[r2SCAN] Fe₅Co₄ [I4/mmm]: shear modulus μ = 110 GPa, E = 279 GPa
[r2SCAN+rVV10] W5N6 [P63/mcm], (11-20) surface: E_vac − EF = 5.19 eV
[r2SCAN] Ba₂La₅As₃S₄ [R3m]: theoretical band gap = 0.00 eV
[r2SCAN] CuMoS₃(010) surface [Pmc2₁]: surface energy = 0.03 J/m²
[r2SCAN+rVV10] BaSrSi₂N₄ [Cmc2₁]: mass per unit volume = 4.87 g/cm3, signed distance to the hull of all other phases (positive above) = 14 meV per atom, cohesive energy = 5.56 eV/atom
[r2SCAN+rVV10] Rb₃Al₁₁O₁₈ [P2₁/m]: heat of formation = -3.12 eV/atom
[r2SCAN+rVV10] rubidium auride [Pm-3m]: cell volume per atom = 32.7 A^3/atom [lab value: volume = 34.41 Å³/atom (293 K, diffraction)]
[DD-RSH-CAM with spin-orbit coupling] chalcopyrite zinc silicon nitride: theoretical band gap = 5.35 eV
[r2SCAN] BaSrSiO₄ [P2₁2₁2₁]: mass per unit volume = 5.08 g/cm3, cohesive energy = 6.13 eV/atom
[r2SCAN] Zr3N4 [P21/m]: theoretical band gap = 0.00 eV [lab value: Zr3N4 (cubic Th3P4 type, I-43d): band gap = 1.6 eV (direct; spectroscopy combined with theory, soft X-ray spectroscopy)]
[r2SCAN+U] manganese tungstate [Cmcm]: maximum on-site magnetic moment = 4.20 μ_B, Js = 0.00 T, min(E_non-FM) − EFM = -6 meV per magnetic atom [lab value: MnWO4 (P2/c): ordered moment = 4.6 μB (for Mn, at a low temperature, by neutron powder diffraction, on a polycrystal)]
[r2SCAN+rVV10] B₃ON₂F [P2₁/c]: bulk modulus B = 51 GPa
[DD-RSH-CAM with spin-orbit coupling] inverse spinel magnesium indium oxide [Imma]: theoretical band gap = 4.22 eV
[r2SCAN+rVV10] Rb₉Sc₈O₁₆ [P-6m2]: heat of formation = -2.88 eV/atom
[r2SCAN+rVV10] BaMgSe₂ [Pnma]: magnetic moment = 0.00 μ_B/atom
[r2SCAN] Li2ThPt3 [P6/mmm]: cell volume per atom = 16.4 A^3/atom
[r2SCAN] bismite (bismuth oxide): cell volume per atom = 16.7 A^3/atom [lab value: volume = 16.47 Å³/atom (diffraction)]
[r2SCAN] HfMnBi [P4/nmm]: mass per unit volume = 10.51 g/cm3, cohesive energy = 3.99 eV/atom, DOS at the Fermi level = 0.585 per eV per atom
[r2SCAN+rVV10] LiYMgTe3 [P6322]: cell volume per atom = 27.7 A^3/atom
[r2SCAN] NaCu₃Hf₂O₆(100) surface [C2/m]: ionization potential = 4.92 eV
[r2SCANh] Cu16Zn8TiSi7Te16S16 [P2]: theoretical band gap = 1.46 eV
[HSE06] InGa₂AlAs₄ [I-42m]: theoretical band gap = 1.41 eV
[r2SCAN] Hf₃Sn₇O₂₀(100) surface [P2/m]: surface energy = 1.46 J/m²
[r2SCAN] RuIr(10-10) surface [P-6m2]: surface energy = 3.02 J/m²